DFT results

crystal & symmetry & case & functional & remark & result & measured \\
\hline
O4TeZn & #13 & - & r²SCAN & without LO-TO splitting & highest zone-center phonon 787 cm⁻¹ & - \\
WSSe & P-6m2 & +3.6% shear strain between [1-100] and [0001] & LDA & without LO-TO splitting & highest zone-center phonon 431 cm⁻¹ & WSSe (Janus 2H-type monolayer, P3m1): highest zone-centre phonon 423 cm⁻¹ (monolayer, 10 K, Raman) \\
Al3AsSb2 & P3m1 & - & LDA & - & hole mass (harmonic mean over directions) 0.192 m_e; shear modulus (Hill average) 32.86 GPa; Young's modulus (Hill average) 83.63 GPa; elastic constant C11 110.1 GPa; elastic constant C12 38.56 GPa & - \\
F6OsPb & #148 & - & MACE-MPA-0 (machine-learned potential) & - & volume 18 Å³ per atom & - \\
HfPt2S10Ta2 & #12 & - & rVV10 & - & lowest optical phonon at the zone centre (negative if imaginary) 45.34 cm⁻¹ & - \\
BiCoSe & #31 & - & r²SCAN & - & density of states within about 0.2 eV of the Fermi level 0.306 states/eV per atom & - \\
As4B2Ga3N & #160 & - & MS2 & - & density of states within about 0.2 eV of the Fermi level 0.063 states/eV per atom & - \\
CaO6SiTe & #188 & - & PBEsol & - & static dielectric constant 9 & - \\
ZnLaAg2 & R-3m & - & HSE06 & without LO-TO splitting & highest zone-center phonon 145 cm⁻¹ & - \\
GeSc2Si3 & #166 & - & r2SCAN+SOC & - & formation energy -0.2 eV per atom & - \\
SrSnCl6 & Fm-3m & - & PBEsol & - & electron effective mass 0.45 electron masses & - \\
MnCu2Ga & Fm-3m & - & PET-OMat-S (machine-learned potential) & - & shear modulus (Hill average) 35.35 GPa; Young's modulus (Hill average) 96.73 GPa; elastic constant C11 132.2 GPa; elastic constant C12 117.2 GPa; elastic constant C44 85.17 GPa; Poisson's ratio (Hill average) 0.368 & - \\
CuO3Sr2 & #71 & - & PBEsol & - & elastic Debye temperature 448.5 K & Debye temperature 448 K (orthorhombic chain cuprate, calorimetric, specific heat) \\
LiBeAs & P63/mmc & - & PET-OMat-S (machine-learned potential) & - & lowest optical phonon at the zone centre (negative if imaginary) 70.11 cm⁻¹ & - \\
delafossite PdCoO2 & R-3m & - & PET-OMAD-S (machine-learned potential) & - & bulk modulus 224 GPa & bulk modulus 224 GPa (delafossite, 3rd-order Birch-Murnaghan fit, high-pressure XRD) \\
HNTi & #216 & - & PBEsol & - & volume 8 Å³ per atom & - \\